Calculated properties

MnSnTi₂O₆ (space group R3, rhombohedral) by GGA-PBE -> calculated band gap 1.2 eV
Cs2SnPbCl3Br3 (space group Pm), at 1.5 GPa by LAK -> calculated band gap 1.7 eV
MoWS₂Se₂ (space group P6̄m2, hexagonal), under biaxial strain of -0.75% in the (0001) plane by GFN1-xTB (tight binding) -> calculated band gap 1.4 eV [expt.: MoWS2Se2 (alloy, P63/mmc): optical gap 1.74 eV (nanostructure, UV-Vis absorbance)]
WMo₂SnTe₈, two-dimensional crystal, in-plane uniaxial ε = +1.5%, ⊥ shortest lattice translation by rev-vdW-DF2 -> calculated band gap 0.0 eV
SrBiS2F (space group P4/nmm) by HSE06@PBE -> calculated band gap 1.2 eV [expt.: optical gap 1.07 eV (at an unstated temperature, by optical absorption, on a powder)]
MgCdS₂ (space group R3̄m, rhombohedral), under 4 GPa by r²SCAN -> calculated band gap 2.0 eV
delafossite AgInO2 (space group R-3m) by HSE -> calculated band gap 1.6 eV [expt.: band gap 2.05 eV (3-layer polytype, powder, diffuse reflectance)]
SiGe (space group C2/m, monoclinic), ε_biax = +1.5% in the (100) plane, all other strains zero by GLLB-SC -> calculated band gap 0.8 eV [expt.: Si0.5Ge0.5 (alloy, amorphous): optical gap 1.43 eV (film, hydrogenated a-Si,Ge:H, about 50 at.% Ge, magnetron sputtered, Tauc plot)]
rutile GeO2 (space group P42/mnm) by GW (G0W0@PBE) -> calculated band gap 2.7 eV [expt.: optical gap 5.35 eV (rutile, direct-allowed transition)]
Sn₂Ge₅Si (space group P3m1, trigonal), shear strain of +1.2% between the [0001] and [112̄0] directions by r²SCAN -> calculated band gap 0.0 eV
HfPtS₄ (space group P2/m, monoclinic) by rev-vdW-DF2 -> calculated band gap 0.7 eV
Ti₂Rh₃Co₃ (space group P4̄m2, tetragonal), ε_biax = +1.5% in the (001) plane, all other strains zero by GGA-PBE -> calculated band gap 0.0 eV